DFT results

| Formula | Symmetry | Case | Method | Remark | Ionization potential (IP) [eV] | experiment |
|---|---|---|---|---|---|---|
| MgPbO₂ | P4mm | free-standing 2D crystal, 2-layer | PBE+D3(BJ) | doubtful | 4.29 | - |
| (001)-oriented Sc₂InN₃ surface | Immm | t_film = 14.5 Å | DFT (PBE) | - | 3.73 | - |
| BiSbTe₃ | - | free-standing 2D crystal | r2SCAN+D3(BJ) | doubtful | 5.40 | - |
| K₂PtC₂ | - | (112̄0) thin film, ca. 10 Å thick, in the ordered crystal's own setting, outermost K sites occupied by Cs | TPSS | - | 1.74 | - |
| LaY2LuO6 | P3m1 | (11-20) surface, 7.4 Å film | r2SCAN meta-GGA | - | 4.38 | - |
| (112̄0)-oriented ordered InP₀.₄As₀.₂Sb₀.₄ surface | R3m | t_film = 8.7 Å | DFT (PBEsol) | - | 4.86 | - |
| (100)-oriented ordered ZnSe₀.₅Te₀.₂₅S₀.₂₅ surface | I4̄2m | t_film = 11.4 Å | HSE06@PBE | - | 5.09 | - |
| Sb₂STe₂ | R3m | free-standing 2D crystal, 1-layer | PBE+D3(BJ) | doubtful | 5.71 | - |
| ordered Hf₀.₇₅Ti₀.₂₅S₀.₂₅Se₁.₇₅ | Cm | free-standing 2D crystal, 1-layer | PBE+D3(BJ) | - | 5.54 | - |
| YbMg2Sb2 | P-3m1 | (0001) surface, 7.4 Å film | DFT (PBEsol) | 4f levels left out | 3.95 | - |
| CaCl₂ | R3̄m | free-standing 2D crystal, 5-layer | rev-vdW-DF2 | - | 8.00 | - |
| diamond cubic Si | Fd-3m | (110) surface, 7.7 Å film, hydrogen-capped | DFT-LDA | - | 4.85 | - |
| (010)-oriented InGaS₂Te surface | Imm2 | t_film = 15.0 Å | DFT (PBEsol) | - | 5.24 | - |
| BN | - | point defect Ge_N in a sheet, substituted fraction x = 1/16 | SCAN | - | 5.41 | - |
| (100)-oriented PbFCl-type LaOCl surface | - | t_film = 6.2 Å | WC | - | 5.35 | - |
| ordered Al₀.₅Ga₀.₅Se₀.₅S₀.₅ | - | free-standing 2D crystal | r2SCAN meta-GGA | doubtful | 6.19 | - |
| (101̄0)-oriented LuF₃ surface | P3̄m1 | t_film = 10.1 Å | revPBE | - | 8.49 | - |
| LiSbO₂ | P4mm | free-standing 2D crystal, 4-layer | HSE06@PBE | doubtful | 5.53 | - |
| 2H-WTe₂ | - | free-standing 2D crystal, 4-layer | r2SCAN+rVV10 | - | 4.78 | - |
| SrFI | - | sheet | DFT (PBEsol) | - | 6.75 | - |
| (100)-oriented rutile TiO₂ surface | P4₂/mnm | t_film = 11.5 Å | DFT (PBEsol) | - | 7.65 | TiO2 (P42/mnm): ionisation energy = 7.67 eV (single crystal, (110) face, UPS work function plus XPS valence-band edge) |
| (010)-oriented AlBN₂ surface | Cm | t_film = 6.7 Å | r2SCAN meta-GGA | - | 5.17 | - |
| GaAs | - | (110) thin film, ~10 Å thick | DFT (PBE) | - | 4.94 | - |
| SnSe₂ | - | free-standing 2D crystal | revPBE | - | 5.97 | - |
| (112̄0)-oriented ordered PbS₀.₆Se₀.₄ surface | R3̄m | t_film = 4.2 Å | DFT (PBEsol) | - | 4.83 | - |
| ordered Zr₀.₅Ti₀.₅SeTe | - | free-standing 2D crystal | r2SCAN meta-GGA | doubtful | 5.06 | - |
| (001)-oriented ordered Si₀.₅Ge₀.₅ surface | C2/m | H-terminated 20.1 Å slab | DFT (PBEsol) | - | 4.56 | - |
| GeSi5 | Imm2 | (010) surface, 11.6 Å film, hydrogen-capped | DFT-LDA | - | 4.69 | - |
| (112̄0)-oriented Ga₃AsSb₂ surface | P3m1 | t_film = 8.6 Å | r2SCAN+D4 | - | 4.89 | - |
| InAlN2 | P3m1 | (11-20) surface, 8.3 Å film | DFT (PBE) | - | 5.31 | - |
| (010)-oriented ordered Sn₀.₅Ge₀.₅ surface | P2₁/m | H-terminated 6.6 Å slab | DFT (PBE) | - | 4.65 | - |
| AgAlO2 | Pna21 | (010) surface, 3.4 Å film | DFT (PBEsol) | - | 6.16 | - |